formula, symmetry, system, theory, remark, result, experimental value
SnZrSrPbO6, "P4/mmm, #123", at 7.5 GPa, HSE06@PBE, -, calculated min. direct gap 4.482 eV, -
palmierite-type Sr3P2O8, -, -1% uniaxial strain along [11-20], PBE0@PBE, -, calculated E_gap 8.26 eV, -
Ga2Ca5As6, "Pbam, #55", +1.2% biaxial strain in the (100) plane, r2SCAN, -, mean atomic volume 24.4 A^3/atom, unstrained Ga2Ca5As6 (Pbam): volume 23.90 Å³/atom (diffraction)
ScSb3Se2Te4, -, "two-dimensional crystal, +4.8% uniaxial strain in its plane, at right angles to a shortest lattice vector, other dimensions held", PET-OMAD-S+D3(BJ) (machine-learned potential), -, strain energy Es 9.583 meV atom⁻¹; uniaxial stress as force per unit width (positive for tension) 2.128 N/m, -
Fe6AgNi, P-6m2, -, PBEsol, -, calculated E_gap 0.00 eV, -
HfTi3O8, C2/m, +1.6% uniaxial strain along [001], PET-OMat-S (machine-learned potential), -, "strain energy Es 1.353 meV atom⁻¹; σ (uniaxial, tension positive) 2.538 GPa", -
GaCuCoCr, "P4mm, #99", at 12 GPa, PBEsol, -, density of states within about 0.4 eV of the Fermi energy 0.780 states/eV per atom; max. atomic spin moment ms 2.884 μ_B, -
NbZrN2, "P-6m2, #187", "+4.5% uniaxial strain along [11-20], other dimensions held", PET-OMat-S (machine-learned potential), -, "strain energy Es 32.11 meV atom⁻¹; σ (uniaxial, tension positive) 18.68 GPa", -
TiNiSi2, P4/mmm, -, rSCAN, -, density of states within about 0.2 eV of the Fermi energy 0.445 states/eV per atom; average vF 4.577 10⁵ m/s, -
SnGe2Si2, Cm, -, PBEsol, -, calculated min. direct gap 0.457 eV, -
SnZrHfGeO8, "Pm, #6", -1% uniaxial strain along [001], HSE06@PBE, -, calculated min. direct gap 3.879 eV, -
InS, "C2/m, #12", on the lattice of InSe, SevenNet-0+D3(BJ) (machine-learned potential), without LO-TO splitting, top zone-centre optical mode 262 cm⁻¹, "unstrained InS (Pnnm): highest zone-centre phonon 317.6 cm⁻¹ (single crystal, 300 K, Raman scattering)"
GeSi3, "Fmm2, #42", +2% biaxial strain in the (100) plane, PBE, -, strain energy Es 8.846 meV atom⁻¹; half-trace of the in-plane stress tensor (compression negative) 3.092 GPa, -
SnCO4, C2/m, -, PBEsol, without LO-TO splitting, top zone-centre optical mode 1113 cm⁻¹, -
TaNbV, Imma, -2.25% biaxial strain in the (001) plane, rSCAN, -, calculated E_gap 0.00 eV, -
MoSb, "P63/mmc, #194", on the lattice of CrSb, PBEsol, -, density of states within about 0.2 eV of the Fermi energy 1.145 states/eV per atom; average vF 3.088 10⁵ m/s; max. atomic spin moment ms 0.000 μ_B, -
rock-salt HfN, -, -, RPBE, -, density of states within about 0.2 eV of the Fermi energy 0.314 states/eV per atom; average vF 10.64 10⁵ m/s, -
SnSi3Ge4, "Amm2, #38", +1.2% uniaxial strain along [010], GFN1-xTB (tight binding), -, mean atomic volume 24.2 A^3/atom, -
ThB2C, "R-3m, #166", -, r2SCAN, without LO-TO splitting, top zone-centre optical mode 1314 cm⁻¹, -
CuPt-ordered InAlP2, R3m, -, PW91, -, direction-averaged hole mass mh (harmonic mean) 0.271 m0, -
Ti2La2O7, "Cmc21, #36", +3.6% shear strain between [010] and [100], r²SCAN+SOC, -, calculated min. direct gap 3.379 eV, unstrained Ti2La2O7 (P21): optical gap 4.0 eV
TlSe-type GaInSe2, -, -, r²SCAN+rVV10, doubtful: it includes the strain energy of another functional's geometry, formation enthalpy -0.57 eV per atom, -
MoS2, -, "two-dimensional crystal, -0.5% uniaxial strain along a shortest lattice vector", PBE, doubtful, direction-averaged hole mass mh (harmonic mean) 0.568 m0, -
Cu2AgNi, "R3m, #160", -, PBE, doubtful: it includes the strain energy of another functional's geometry, formation enthalpy 0.17 eV per atom, -
ScGe2SbTe5, "P3m1, #156", -2% biaxial strain in the (0001) plane, rev-vdW-DF2, -, ε⊥ (normal to the (0001) plane) 1.611 %, -
SnSi7, P-43m, "+1% biaxial strain in the (001) plane, other dimensions held", GFN1-xTB (tight binding), -, strain energy Es 2.615 meV atom⁻¹; half-trace of the in-plane stress tensor (compression negative) 1.772 GPa, -
Co3NiPt4, Im-3m, -, PBE, -, mean atomic volume 13.7 A^3/atom, -
AuCoRb4C4, "P-3m1, #164", -, MACE-MPA-0 (machine-learned potential), without LO-TO splitting, top zone-centre optical mode 1743 cm⁻¹, -
β-TiBr3, -, +1.2% biaxial strain in the (0001) plane, PBE+D3(BJ), doubtful, density of states within about 0.2 eV of the Fermi energy 0.638 states/eV per atom; spin polarisation in the vicinity of the Fermi level 64.90 %, -
Cd2BaP2, "P-3m1, #164", "+1.6% biaxial strain in the (0001) plane, other dimensions held", PBE, -, wavenumber of the lowest-lying optical phonon at the Brillouin zone centre (negative if imaginary) 64.69 cm⁻¹, -
ZrHfO4, "P-4m2, #115", +1.6% biaxial strain in the (110) plane, PBEsol, doubtful, static dielectric constant κ 100.6, "Hf0.5Zr0.5O2 (orthorhombic Pca2_1 (ferroelectric), Pca21): static permittivity 32 (film, 10 nm, 300 K, capacitance-electric field measurement)"
ZnZrSb2, R3m, -, PBE, -, density 5.134 g cm⁻³; mean distance to the closest neighbouring atom 2.735 Å; unit cell dimension a 4.503 Å; unit cell dimension c 22.11 Å; mean Zr-site bond distance (CN = 4) 2.837 Å, -